{"compound": "AlCa3O", "space_group": "Pm-3m", "system": "+0.5% uniaxial strain along [110]", "method": "LDA", "remark": "doubtful: the k-mesh, or the interpolation on it, may be too coarse", "V/N [Å³/atom]": 21.5}
{"compound": "HS2Sb", "space_group": "C2/m", "system": "+1.6% biaxial strain in the (010) plane", "method": "r2SCAN+D3(BJ)", "V/N [Å³/atom]": 21.6}
{"compound": "Mg3BeSTe3", "space_group": "R3m", "method": "B3LYP", "V/N [Å³/atom]": 28.6}
{"compound": "MgCdGe2P4", "space_group": "I-4", "method": "BEEF-vdW", "V/N [Å³/atom]": 23.0}
{"compound": "Ti2Cr", "space_group": "Cmcm", "system": "at 8 GPa", "method": "HSE12", "V/N [Å³/atom]": 14.3}
{"compound": "α-carbon monoxide", "system": "at 0.5 GPa", "method": "PET-OMat-S+D3(BJ) (machine-learned potential)", "V/N [Å³/atom]": 19.1}
{"compound": "Ir3NiRu2Sc6", "space_group": "C2/m", "method": "r²SCAN", "V/N [Å³/atom]": 16.3}
{"compound": "Ga2InN5Sc2", "space_group": "I4mm", "method": "HSEsol", "V/N [Å³/atom]": 10.7}
{"compound": "AsCa2Sn3", "space_group": "Cm", "method": "HSE", "V/N [Å³/atom]": 27.0}
{"compound": "beryllium selenide (BeSe)", "space_group": "P42/mnm", "system": "-1% uniaxial strain along [001]", "method": "PBEsol0", "V/N [Å³/atom]": 17.4}
{"compound": "LiNaO4Se", "space_group": "I-4", "method": "SCAN0", "V/N [Å³/atom]": 14.4}
{"compound": "GeSi4", "space_group": "I-4m2", "method": "GGA-PBEsol", "V/N [Å³/atom]": 20.5}
{"compound": "Ca2MgN6C6O6", "space_group": "R-3", "method": "MACE-MPA-0 (machine-learned potential)", "V/N [Å³/atom]": 10.4}
{"compound": "V2CdCl6", "space_group": "C2/m", "method": "HSE06+D3(BJ)", "remark": "not the ground state", "V/N [Å³/atom]": 22.1}
{"compound": "AuRbTe", "space_group": "P63/mmc", "method": "PET-MAD-S 1.6 (machine-learned potential)", "V/N [Å³/atom]": 33.8, "measured": "volume 32.81 Å³/atom (diffraction)"}
{"compound": "alpha-cristobalite GeO2", "space_group": "P41212", "method": "HSE", "V/N [Å³/atom]": 15.6, "measured": "GeO2 (P42/mnm): volume 9.26 Å³/atom (diffraction)"}
{"compound": "As2LaNiPd", "space_group": "I-4m2", "method": "rMS-RPBEl", "V/N [Å³/atom]": 18.3}
{"compound": "AgPdSr2", "space_group": "R3m", "method": "MS0", "V/N [Å³/atom]": 35.6}
{"compound": "GePdY2", "space_group": "Amm2", "method": "r²SCAN", "V/N [Å³/atom]": 22.9}
{"compound": "Nb5Pb3", "space_group": "Cmmm", "method": "GGA-PBEsol", "V/N [Å³/atom]": 19.8}
{"compound": "As2GaIn3P2", "space_group": "Amm2", "method": "LDA", "V/N [Å³/atom]": 25.1}
{"compound": "MgHg2Zn3Te6", "space_group": "P3m1", "method": "optB88-vdW", "V/N [Å³/atom]": 32.4}
{"compound": "AuSi2Y2Zn", "space_group": "P-6m2", "method": "vdW-DF-C09", "V/N [Å³/atom]": 19.7}
{"compound": "Au2BaSi", "space_group": "Pmmn", "method": "r²SCAN", "V/N [Å³/atom]": 25.2}